Simulation summary

Li₂TiSiO₅ (#129), (001) in-plane biaxial strain of +1.5%; DFT (PBEsol); harmonic average of the effective mass of holes over crystal directions 1.468 m_0; energy relative to the unstrained structure 2.682 meV per atom; mean biaxial stress (tension positive) 2.913 GPa
In₃AsSb₂ (#44); DFT (r2SCAN) (remark: without LO-TO splitting); maximum zone-center phonon frequency (no LO-TO splitting) 209 1/cm
GeSi₃C₃Sn (#156), pressurized to 3 GPa; r2SCAN+rVV10; volume per atom 14 A^3/atom
HgS (#186), +2.25% biaxial strain in (0001), no Poisson relaxation; Stillinger-Weber (force field) (remark: without LO-TO splitting); maximum zone-center phonon frequency (no LO-TO splitting) 334 1/cm; vs experiment: unstrained HgS (cinnabar, P3121): highest zone-centre phonon 347.6 cm⁻¹ (powder, Raman spectroscopy)